Calculated properties

## Al2InAs3 (Imm2, No. 44), biaxially strained by -1.2% in the (001) plane
DFT (r2SCAN) results
volume: 24.2 Å³/atom

## Al2PtRh (Pmmm, No. 47)
hybrid DFT (HSE06) results
density of states within about 0.2 eV of the Fermi level: 0.219 states/eV per atom
mean Fermi velocity: 9.401 10⁵ m/s

## ZnCdMg2Se4 (P-4m2, No. 115), biaxially strained by -2% in the (110) plane
DFT (r2SCAN) results
remark: without LO-TO splitting
top optical phonon: 334 cm-1

## KCsO (P4/nmm)
revPBE0 results
computed band gap: 3.19 eV

## SnZrScC (P63mc, No. 186)
rVV10 results
energy of formation: -0.76 eV/atom

## SrBa3O4 (Pm-3m, No. 221)
DFT-LDA results
energy of formation: -3.11 eV/atom

## ZnCdMg2Te4 (P-42m, No. 111)
MGGAC results
computed smallest direct gap: 2.897 eV

## AgAlTe2 (Pmn21), -0.8% biaxial strain in the (100) plane
SCAN+rVV10 results
volume: 29.9 Å³/atom
experiment: unstrained AgAlTe2 (I-42d): volume 29.31 Å³/atom (diffraction)

## In3AlAg4Sc4 (Imm2, No. 44)
r²SCAN+SOC results
energy of formation: -0.40 eV/atom

## SrBa4Te5 (I4/mmm, No. 139)
BLYP results
computed band gap: 1.73 eV

## SrLi2I4 (C2/m, No. 12), in the unit cell of Li2CaI4
DFT (r2SCAN) results
remark: without LO-TO splitting
top optical phonon: 332 cm-1

## CoFeMn2Y2Ge4 (C222, No. 21)
LAK results
net moment: 1.13 μB/atom

## In2CaBaN2 (Imma, No. 74)
hybrid DFT (HSE06) results
energy of formation: -0.35 eV/atom

## AgAu (Pmma)
hybrid DFT (HSE06) results
density of states within about 0.4 eV of the Fermi level: 0.243 states/eV per atom
highest zone-centre vibration of the computed cell: 159.4 cm⁻¹
energy of mixing from Au and Ag in the P63/mmc structure: -62.21 meV/atom

## Hf2SSe3 (Pm, No. 6)
r²SCAN+D3(BJ) results
remark: without LO-TO splitting
top optical phonon: 297 cm-1

## Al4Y5La (P4/mmm, No. 123)
PET-OMat-S (machine-learned potential) results
remark: without LO-TO splitting
top optical phonon: 228 cm-1